{"formula": "Zn9O8(OH)F", "sg": "No. 5", "xc": "HSE06+D3", "net magnetization [μB/atom]": 0.00}
{"formula": "Rb3Na2CuSb2 (10-11) surface", "sg": "No. 166", "xc": "HSE06, as a correction to r2SCAN+rVV10", "ionization energy of the lowest-energy surface (HSE06) [eV]": 1.90, "EA (HSE06) [eV]": 0.44}
{"formula": "La3Ir2Zn", "sg": "No. 62", "xc": "r²SCAN", "elastic shear modulus [GPa]": 12, "elastic modulus [GPa]": 34}
{"formula": "CsLaRu4As4", "sg": "No. 65", "xc": "r²SCAN", "ρ [g cm⁻³]": 7.67, "formation energy with respect to competing phases [meV/atom]": 106, "cohesive energy [eV/atom]": 4.71, "density of states at the Fermi energy [per eV per atom]": 0.32}
{"formula": "LiLa2CoO6", "sg": "R-3", "xc": "r2SCAN+U", "elastic shear modulus [GPa]": 57, "elastic modulus [GPa]": 149}
{"formula": "B15AsN16", "sg": "No. 12", "xc": "HSE06+D3", "V/N [Å³/atom]": 10.1}
{"formula": "ZnZr4N5", "sg": "No. 10", "xc": "r2SCAN-L", "ρ [g cm⁻³]": 5.95, "density of states at the Fermi energy [per eV per atom]": 0.15}
{"formula": "MgAl2SiP4", "sg": "Pmn21", "case": "(120) surface", "xc": "r²SCAN", "γ_surf [J/m^2]": 0.87}
{"formula": "BaZn3O4", "sg": "No. 11", "xc": "HSEsol", "calculated smallest direct band-gap energy E_g,dir [eV]": 3.25, "calculated band-gap energy (incl. SOC) [eV]": 3.24, "ρ [g cm⁻³]": 5.47, "formation energy with respect to competing phases [meV/atom]": 70}
{"formula": "monoclinic Gd2MoO6", "xc": "r2SCAN+rVV10", "bulk elastic modulus [GPa]": 125}
{"formula": "Hf16C15", "sg": "No. 166", "xc": "r²SCAN", "elastic shear modulus [GPa]": 185, "elastic modulus [GPa]": 439}
{"formula": "Hg4SiTe6", "sg": "No. 198", "xc": "r2SCAN+rVV10", "V/N [Å³/atom]": 33.1}
{"formula": "LaWN3", "sg": "R3c", "xc": "HSE06", "V/N [Å³/atom]": 12.8}
{"formula": "MgNiPdIn", "sg": "No. 216", "xc": "r²SCAN", "ΔE_f [eV/atom]": -0.42}
{"formula": "cesium hexaiodoplatinate(IV)", "sg": "No. 225", "xc": "r²SCAN", "bulk elastic modulus [GPa]": 10}
{"formula": "Bi6MoO12", "sg": "No. 148", "xc": "r²SCAN", "equilibrium crystal shape (ECS) elongation": 1.74, "ECS flatness": 1, "fraction of the Wulff shape covered by the predominant {hkl} family [%]": 44, "Wulff-shape surface energy Σγ_hkl A_hkl/ΣA_hkl [J/m^2]": 0.33, "5 nm particle formation energy [eV/atom]": -1.433, "equilibrium morphology sphericity": 0.89}
{"formula": "Ba4CrGeS8", "sg": "Pmc21", "xc": "HSE06", "calculated smallest direct band-gap energy E_g,dir [eV]": 1.97, "calculated band-gap energy (incl. SOC) [eV]": 1.97}
{"formula": "V3Ni10Cu5Pb2", "sg": "No. 25", "xc": "r²SCAN", "V/N [Å³/atom]": 13.1}
{"formula": "Rb4Mo14N21", "sg": "No. 174", "xc": "r²SCAN", "elastic shear modulus [GPa]": 59, "elastic modulus [GPa]": 157}
{"formula": "CsMnSe2", "sg": "No. 180", "xc": "r2SCAN+rVV10", "maximum magnetic moment on an individual atom [μB]": 3.49, "magnetisation μ_0M [T]": 0.00, "energy by which FM order is favored over the best competing order [meV per magnetic atom]": -130}
{"formula": "K2ZnO2", "sg": "No. 72", "xc": "HSE06", "net magnetization [μB/atom]": 0.00}
{"formula": "NaGdAg3Ir3(SO4)8", "sg": "No. 5", "xc": "HSE06", "calculated band gap E_g [eV]": 3.38}
{"formula": "NiInO3", "sg": "R3", "xc": "r²SCAN", "calculated band gap E_g [eV]": 0.46}
{"formula": "HfNi", "sg": "No. 51", "xc": "r²SCAN", "ΔE_f [eV/atom]": -0.43, "observed": "HfNi (Cmcm): formation enthalpy -96.6 kJ/mol (298 K, direct synthesis calorimetry)"}
{"formula": "ZrRhAs", "sg": "No. 62", "xc": "r²SCAN", "ρ [g cm⁻³]": 9.02, "formation energy with respect to competing phases [meV/atom]": -122, "cohesive energy [eV/atom]": 5.83, "density of states at the Fermi energy [per eV per atom]": 0.07}
{"formula": "copper indium selenide", "sg": "No. 26", "xc": "r2SCAN+rVV10", "bulk elastic modulus [GPa]": 64, "observed": "CuInSe2 (chalcopyrite, I-42d): bulk modulus 62 GPa"}
{"formula": "HfSnB", "sg": "No. 164", "xc": "r²SCAN", "elastic shear modulus [GPa]": 83, "elastic modulus [GPa]": 205}
{"formula": "Ca6FeCrN6", "sg": "No. 146", "xc": "r²SCAN", "V/N [Å³/atom]": 15.5}
{"formula": "KNa11Rh6F36", "sg": "No. 1", "xc": "r²SCAN", "ρ [g cm⁻³]": 3.75, "formation energy with respect to competing phases [meV/atom]": 28, "cohesive energy [eV/atom]": 3.78}
{"formula": "PtCd", "sg": "No. 198", "xc": "r²SCAN", "net magnetization [μB/atom]": 0.00}
{"formula": "La2Ga2Te", "sg": "No. 166", "xc": "r2SCAN+rVV10", "ΔE_f [eV/atom]": -1.28}
{"formula": "Lu2MgS4", "sg": "Fd-3m", "xc": "r²SCAN", "elastic shear modulus [GPa]": 29, "elastic modulus [GPa]": 76}